First-principles data

At the HSE level, delafossite CuInO2 (space group R-3m) shows an absolute Raman efficiency of the dominant line above 50 cm⁻¹ at the HSE06 level of 19.1 10⁻⁹ per cm and steradian, a HSE06 Raman efficiency summed over all non-longitudinal modes above 50 cm⁻¹ of 32.0 10⁻⁹ per cm and steradian, an area of the most intense Raman band as a percentage of the total spectral area (HSE06) of 60 % and a frequency of the highest optical mode at Γ calculated with the HSE06 hybrid functional, neglecting LO–TO splitting of 675 cm^-1. Measurements on it find a highest zone-centre phonon of 678 cm⁻¹ (3-layer polytype, powder, Raman).
At the HSE06+D3 level, InSbSeS2 (space group R3m) shows an absolute Raman efficiency of the dominant line above 50 cm⁻¹ at the HSE06 level of 12925.2 10⁻⁹ per cm and steradian, a HSE06 Raman efficiency summed over all non-longitudinal modes above 50 cm⁻¹ of 45466.9 10⁻⁹ per cm and steradian, an area of the most intense Raman band as a percentage of the total spectral area (HSE06) of 28 % and a frequency of the highest optical mode at Γ calculated with the HSE06 hybrid functional, neglecting LO–TO splitting of 297 cm^-1.
According to HSE06+D3, SrF2 (space group P63/mmc) has an absolute Raman efficiency of the dominant line above 50 cm⁻¹ at the HSE06 level of 11.5 10⁻⁹ per cm and steradian, a HSE06 Raman efficiency summed over all non-longitudinal modes above 50 cm⁻¹ of 35.6 10⁻⁹ per cm and steradian, an area of the most intense Raman band as a percentage of the total spectral area (HSE06) of 32 % and a frequency of the highest optical mode at Γ calculated with the HSE06 hybrid functional, neglecting LO–TO splitting of 449 cm^-1. Experiment gives SrF2 (fluorite, Fm-3m) a highest zone-centre phonon of 383 cm⁻¹ (300 K).
At the HSE06+D3 level, TaOBr3 (space group P4_2/mnm) (remark: relaxed again to a volume 9% smaller than its try's) shows an absolute Raman efficiency of the dominant line above 50 cm⁻¹ at the HSE06 level of 811.8 10⁻⁹ per cm and steradian, a HSE06 Raman efficiency summed over all non-longitudinal modes above 50 cm⁻¹ of 3122.3 10⁻⁹ per cm and steradian, an area of the most intense Raman band as a percentage of the total spectral area (HSE06) of 26 % and a frequency of the highest optical mode at Γ calculated with the HSE06 hybrid functional, neglecting LO–TO splitting of 440 cm^-1.